Simulation summary

Formula; Symmetry; Functional; r2SCAN-calculated ε_inf; measured
lithium metaborate (LiBO2); P41212, #92; DFT-r2SCAN; 2.79; -
HfZrO4; P21; DFT-r2SCAN; 4.86; -
RaBaHf2O6; Fm-3m; DFT-r2SCAN; 4.37; -
yttrium(III) fluoride (YF3); P31c, #159; DFT-r2SCAN; 2.67; YF3 (Pnma): electronic permittivity = 2.289 (along a, 295 K, polarized infrared reflectance)
lead dihydroxide (Pb(OH)2); Fdd2, #43; DFT-r2SCAN; 3.77; -
B3 O6 Sc1; P63/m, #176; DFT-r2SCAN; 2.54; -
cadmium germanium nitride (CdGeN2); I-42d, #122; DFT-r2SCAN; 6.11; -
La2CdGeO6; R-3; DFT-r2SCAN; 4.59; -
lithium hydrogen carbonate (LiHCO3); Cc, #9; DFT-r2SCAN; 2.25; -
LuSbO4; C2/c; DFT-r2SCAN; 4.17; -
Bi2 Ge3 Te6; R-3m, #166; DFT-r2SCAN; 38.26; -
Cd1 Cs1 Na1 Te2; I-4m2, #119; DFT-r2SCAN; 5.37; -
ZrS2; P-3m1; DFT-r2SCAN; 8.84; electronic permittivity = 9.23 (CdI2 type, in the basal plane, 298 K, infrared reflectance)
defect chalcopyrite CdAl2S4; I-4; DFT-r2SCAN; 4.67; -
Ag2 Ge1 Ra1 S4; I-42m, #121; DFT-r2SCAN; 5.89; -
Ag1 Sb1 Sr1; P63/mmc, #194; DFT-r2SCAN; 12.90; -